Q: What does LDA give for Pb2GeSiO8 in Cmm2 (remark: doubtful: it includes the strain energy of another functional's geometry)?
A: The formation energy is -1.74 eV/atom.

Experiment gives KMgF3 (Pm-3m) a highest zone-centre phonon of 457 cm⁻¹ (at room temperature, by far-infrared reflectivity, on a single crystal).
Q: What does r²SCAN+D3(BJ)-ATM give for parascandolaite (KMgF3) (remark: without LO-TO splitting)?
A: The highest zone-center phonon frequency is 486 cm-1.

Q: What does PET-OMAD-S (machine-learned potential) give for Zr2NiZnAl2 in C2/m ((001) plane strained biaxially by -3%, remaining dimensions unchanged)?
A: The energy relative to the unstrained cell is 27.04 meV/atom and the mean in-plane stress, positive in tension is -9.294 GPa.

Task: estimate the SevenNet-0 (machine-learned potential) result for SnSiO4 in P-3m1.
Answer: formation energy -1.86 eV/atom

Task: estimate the PBE result for In5Al3N4P4 in P3m1 (biaxially strained by +3% in the (0001) plane).
Answer: strain normal to the (0001) plane -1.992 %

Q: What does PBE give for Nb2W2C3N in Fmm2?
A: The formation energy is -0.38 eV/atom.

Task: estimate the PBE result for LiGaO2 in Pna21.
Answer: formation energy -2.02 eV/atom

Q: What does rev-vdW-DF2 give for Ge2SbGaTe5 in P3m1 (biaxially strained by +3% in the (0001) plane)?
A: The volume is 29.0 Å³/atom.

Q: What does PBEsol give for Ni3P in P63/mmc?
A: The density of states within about 0.2 eV of the Fermi level is 0.820 states/eV per atom.

Task: estimate the LDA result for NbGa2 in P6/mmm.
Answer: volume 15.4 Å³/atom

Q: What does PBEsol give for ZrTaWC3 in P-3m1 (-2.4% strain along the [1-100] axis, no transverse cell relaxation)?
A: The mean distance to the nearest neighbour is 2.187 Å, the shortest distance from Ta to its first shell of neighbours is 2.190 Å and the longest distance from Ta to its first shell of neighbours is 2.222 Å.

Task: estimate the PBE result for a 2D slab of TaWS4 (lattice parameters set to TaWSe4 values).
Answer: density of states within about 0.2 eV of the Fermi level 0.370 states/eV per atom

Q: What does LDA give for SrMn2BiO6 in I4mm (spins ferromagnetic)?
A: The density of states within about 0.2 eV of the Fermi level is 0.221 states/eV per atom, the spin polarisation near the Fermi level is 16.93 % and the largest spin moment on one atom is 2.617 μB.

In the lab, TiO2 (P42/mnm) shows a volume of 10.41 Å³/atom (diffraction).
Task: estimate the PBE result for TiO2 in Fd-3m.
Answer: volume 24.7 Å³/atom

Q: What does HSE06@PBE give for RbBH8O7 in P-1?
A: The computed band gap is 6.18 eV.

Q: What does EAM (force field) give for Pt4CuAl10 in I4/mmm (ε_[110] = +1.2%, uniaxial)?
A: The volume is 17.0 Å³/atom.

Q: What does PBEsol give for 24R-SiC in R3m?
A: The lowest optical phonon at the zone centre (negative if imaginary) is 109.8 cm⁻¹.

Task: estimate the PBEsol result for VFe5Co4 in P4/mmm (remark: doubtful).
Answer: net magnetic moment 1.78 μB/atom

Task: estimate the PBE result for Sr2BiTaO6 in Pmm2 (remark: doubtful).
Answer: mean electron effective mass 2.15 m_e

Q: What does MACE-MPA-0 (machine-learned potential) give for CdZn4S5 in I-4m2?
A: The shear modulus (Hill average) is 27.17 GPa, the Young's modulus (Hill average) is 71.72 GPa, the elastic constant C11 is 112.1 GPa, the elastic constant C12 is 28.91 GPa, the elastic constant C13 is 56.42 GPa and the elastic constant C33 is 90.09 GPa.

When Al0.8Ga0.2Sb (alloy, F-43m) is measured, the band gap is 1.49 eV (300 K, cast ingot, p-type 8.6e17 to 2.8e18 cm-3, optical).
Q: What does PBE0@PBE give for GaAl4Sb5 in Cm (biaxially strained by +2.4% in the (100) plane)?
A: The computed smallest direct gap is 1.630 eV.

Q: What does revTPSS give for a 2D slab of GeSe (uniaxial strain of +0.75% parallel to the shortest primitive vector)?
A: The ionization energy is 4.33 eV.

Task: estimate the rev-vdW-DF2 result for Ge2Ga2Te5 in P-3m1 (+1% biaxial strain in the (0001) plane) (remark: doubtful).
Answer: density of states within about 0.2 eV of the Fermi level 0.380 states/eV per atom and energy relative to the unstrained cell 1.189 meV/atom

Experiment gives MnSi (P213) a formation enthalpy of -60.7 kJ/mol (298 K).
Task: estimate the rev-vdW-DF2 result for B20 MnSi in P213.
Answer: formation energy -0.46 eV/atom

Q: What does PBEsol give for CaAgZn in C2/m (biaxially strained by -0.75% in the (001) plane)?
A: The density of states within about 0.2 eV of the Fermi level is 0.554 states/eV per atom, the energy relative to the unstrained cell is 0.880 meV/atom and the mean in-plane stress, positive in tension is -0.686 GPa.

Experimentally, unstrained ZrN (Fm-3m) has a volume of 11.99 Å³/atom (diffraction).
Task: estimate the PBEsol result for rock-salt ZrN (biaxially strained by -1.2% in the (001) plane).
Answer: volume 11.6 Å³/atom

Q: What does HSE06@PBE give for Sr2PbZrO6 in Fm-3m (5 GPa)?
A: The computed smallest direct gap is 4.854 eV.

Task: estimate the LDA result for a 2D slab of Ga2BiSb3Te9.
Answer: formation energy -0.08 eV/atom

Q: What does PBEsol give for YSc2AlN4 in Cm (biaxially strained by +1.5% in the (100) plane)?
A: The energy relative to the unstrained cell is 6.409 meV/atom and the mean in-plane stress, positive in tension is 6.035 GPa.

Task: estimate the PBE+U result for CsK2V8O17 in Cm.
Answer: volume 13.4 Å³/atom

Q: What does MS2 give for K2YTe2F in Cmmm?
A: The computed band gap is 1.24 eV.

Q: What does r2SCAN give for TaNbN2 in Pmm2?
A: The volume is 10.8 Å³/atom.